We ran r2SCAN on Ni2TaSi in Imm2 and found that its V/N is 12.5 Å³/atom.

We ran r2SCAN on Hf3TiN5 in C2/m and found that its V/N is 11.3 Å³/atom.

When monoclinic ZrSi$_{2}$S$_{6}$ in P2$_{1}$/c is calculated with r2SCAN+rVV10, the V/N is 23.0 Å³/atom.

When orthorhombic BaGe$_{2}$O$_{4}$ in Cmmm is calculated with r2SCAN, the V/N is 16.0 Å³/atom.

We ran r2SCAN on Ta3C in P-1 and found that its V/N is 15.0 Å³/atom.

When CuFeS2 in I-42d is calculated with r2SCAN, the V/N is 18.0 Å³/atom. As measured, CuFeS2 (I-42d) has a volume of 18.22 Å³/atom (diffraction).

We ran r2SCAN on Ba2Ru2ZnSb4 in P4mm and found that its V/N is 27.2 Å³/atom.

When RuWO6 in P-1 is calculated with r2SCAN+rVV10, the V/N is 11.9 Å³/atom.

We ran r2SCAN on monoclinic CuMoSi$_{2}$ in Cm and found that its V/N is 12.9 Å³/atom.

When TiCrGe in P-62m is calculated with r2SCAN, the V/N is 15.1 Å³/atom.

We ran r2SCAN+rVV10 on NbNi3Se5 in P-3 and found that its V/N is 17.6 Å³/atom.

When trigonal In$_{2}$CaO$_{2}$ in P$\bar{3}$m1 is calculated with r2SCAN, the V/N is 17.9 Å³/atom.

When orthorhombic CoMo$_{2}$As$_{3}$ in Pnma is calculated with r2SCAN+rVV10, the V/N is 15.3 Å³/atom.

We ran r2SCAN on tetragonal NbCuO$_{4}$ in I4/mcm and found that its V/N is 9.6 Å³/atom.

When triclinic W$_{2}$LaAs$_{5}$ in P$\bar{1}$ is calculated with r2SCAN+rVV10, the V/N is 21.0 Å³/atom.

We ran r2SCAN on trigonal InSi in P$\bar{3}$m1 and found that its V/N is 23.8 Å³/atom.

We ran r2SCAN+rVV10 on orthorhombic CSb$_{7}$ in Fmmm and found that its V/N is 27.1 Å³/atom.

We ran r2SCAN on cubic GaTi$_{3}$N in Pm$\bar{3}$m and found that its V/N is 13.7 Å³/atom.

When Co2MnO5(OH) in Pnma is calculated with r2SCAN, the V/N is 8.1 Å³/atom.

When CoGe7 in R-3m is calculated with r2SCAN, the V/N is 19.5 Å³/atom.

We ran r2SCAN on CuSc3O6 in C2/m and found that its V/N is 11.4 Å³/atom.

When trigonal SnGaAgO$_{2}$ in P$\bar{3}$ is calculated with r2SCAN+rVV10, the V/N is 14.7 Å³/atom.

When ZrW2B6 in R-3m is calculated with r2SCAN, the V/N is 9.5 Å³/atom.

We ran r2SCAN on monoclinic Mo$_{2}$ZnMgN$_{4}$ in Pm and found that its V/N is 9.8 Å³/atom.

When tetragonal VRuO$_{4}$ in I4$_{1}$md is calculated with r2SCAN+U, the V/N is 10.2 Å³/atom.

We ran r2SCAN on Ni3Sn4 in C2/m and found that its V/N is 17.7 Å³/atom. Experiment gives it a volume of 17.86 Å³/atom (diffraction).

We ran r2SCAN on Y2Cr3Si4 in Cmcm and found that its V/N is 17.3 Å³/atom.

We ran r2SCAN on VMnH4 in I41/amd and found that its V/N is 6.8 Å³/atom.

We ran r2SCANh on TiTaN3 in R3c and found that its V/N is 10.9 Å³/atom.

When monoclinic cerium vanadate (CeVO$_{4}$) in P2$_{1}$/m is calculated with r2SCAN, the V/N is 14.3 Å³/atom. As measured, CeVO4 (I41/amd) has a volume of 14.83 Å³/atom (diffraction).

We ran r2SCAN on B2 TiCo in Pm-3m (no spin) and found that its V/N is 12.8 Å³/atom.

We ran r2SCAN on FeRuO4 in Cmmm and found that its V/N is 10.3 Å³/atom.